First-principles data

compound	symmetry	case	functional	remark	result	observed
Au2SiS3	Cc	-	PBEsol	-	lowest zone-centre optic mode frequency (negative when imaginary) 26.05 cm^-1; average high-frequency dielectric constant 9.110; mean long-wavelength refractive index 3.018	-
hexagonal WSi2	P6222	+0.5% uniaxial strain along [1-100]	PBEsol	-	volume 13.3 Å^3/atom	unstrained WSi2 (I4/mmm): volume = 13.48 Å³/atom (diffraction)
GaMo2C MAX phase	-	+2% biaxial strain parallel to (0001), zero out-of-plane strain	r2SCAN	without LO-TO splitting	highest Γ-point phonon frequency 566 cm^-1	-
Sr2PtAl	R3m	-	r2SCAN+rVV10	-	E_f -0.68 eV/atom	-
Be2Si2P3Sb	C2	-	AFQMC	-	cohesive energy of the solid 4.032 eV/atom	-
Mg2LaYPd2Si4	C222	-	HISS	-	DOS near EF (about ±0.4 eV) 0.194 states/eV per atom; max. Γ phonon freq. (computed cell) 465.2 cm^-1; excess enthalpy over a mechanical mixture of I-4m2 MgLaPdSi2 and I-4m2 MgYPdSi2 9.854 meV per atom	-
Cu2Al	Fm-3m	-	LDA	-	DOS near EF (about ±0.2 eV) 0.376 states/eV per atom; average vF 11.22 10⁵ m/s	-
Ba2SeSI2	C2	-	r2SCAN	-	max. Γ phonon freq. (computed cell) 384.4 cm^-1; excess enthalpy over a mechanical mixture of C2/m BaSI and C2/m BaSeI 8.651 meV per atom	-
wurtzite GaP	P63mc	+3% biaxial strain in the (11-20) plane	HSE06	-	calculated bandgap 1.89 eV	GaP (P63mc): band gap = 2.19 eV (nanostructure, film, 10 K, photoluminescence excitation)
BeCdHg2Te4 (beryllium cadmium mercury telluride)	P-42m	-	PBEsol	-	hole eff. mass (directional harmonic avg.) 0.117 m0; Voigt–Reuss–Hill shear modulus 17.79 GPa; modulus of elasticity (Hill average) 47.24 GPa; elastic modulus C11 61.26 GPa; elastic modulus C12 38.63 GPa	-
Ti2MoSi2 (titanium molybdenum silicide)	C2/m	-	r2SCAN	-	average distance from the Si site to its 12 nearest neighbors 2.724 Å	-
LiZrRhSn intermetallic	F-43m	-	HSE06	-	calculated bandgap 1.78 eV	-
Sc2GeS	R-3m	-	PET-OMAD-S (machine-learned potential)	-	lowest zone-centre optic mode frequency (negative when imaginary) 194.6 cm^-1	-
molybdenum mononitride	P63/mmc	-	PBEsol	-	DOS near EF (about ±0.2 eV) 0.375 states/eV per atom	-
MgTaCu2	P4/mmm	-	MACE-MPA-0 (machine-learned potential)	-	Voigt–Reuss–Hill shear modulus 45.25 GPa; modulus of elasticity (Hill average) 119.7 GPa; elastic modulus C11 156.1 GPa; elastic modulus C12 80.84 GPa; elastic modulus C13 99.13 GPa; elastic modulus C33 139.8 GPa	-
ordered GaP0.8As0.2	Imm2	-	LDA	-	hole eff. mass (directional harmonic avg.) 0.198 m0	-
Y2LaF3At6	Cm	-	optB88-vdW	doubtful: it includes the strain energy of another functional's geometry	E_f -2.44 eV/atom	-
Ni2CuSn	I4/mmm	-	PBEsol	-	lowest zone-centre optic mode frequency (negative when imaginary) 148.3 cm^-1	-
Cu2CaSiSe4	I-42m	with the lattice vectors of CaCu2SiS4	HSE06	without LO-TO splitting	highest Γ-point phonon frequency 492 cm^-1	-
ReMoS3Te	P3m1	at 6 GPa	r2SCAN+D3(BJ)	without LO-TO splitting	highest Γ-point phonon frequency 473 cm^-1	-
K2V2Br5Cl	Amm2	-	LDA	not the ground state	maximum atom-resolved spin moment 2.865 μ_B	-
cubic BZO	Pm-3m	strained +1.5% in shear between [110] and [001]	r2SCAN	-	calculated minimum direct energy gap 3.878 eV	unstrained BaZrO3 (cubic perovskite, Pm-3m): smallest direct gap = 5.3 eV (Gamma-Gamma)
ordered SnPbSe0.5Te1.5	R3m	-	r2SCAN+rVV10	doubtful	hole eff. mass (directional harmonic avg.) 0.072 m0	-
ordered In0.2Ga0.8N	R3m	-	r2SCAN	-	lowest zone-centre optic mode frequency (negative when imaginary) 67.93 cm^-1; average κL at 300 K 78.60 W/(m·K); κL perpendicular to c at 300 K 95.86 W/(m·K); average lattice thermal conductivity of the isotopically pure crystal at 300 K 90.70 W/(m·K)	In0.2Ga0.8N (alloy, P63mc): thermal conductivity = 4.7 W/(m K) (film, doped, 125 nm, along c, 295 K, time-domain thermoreflectance)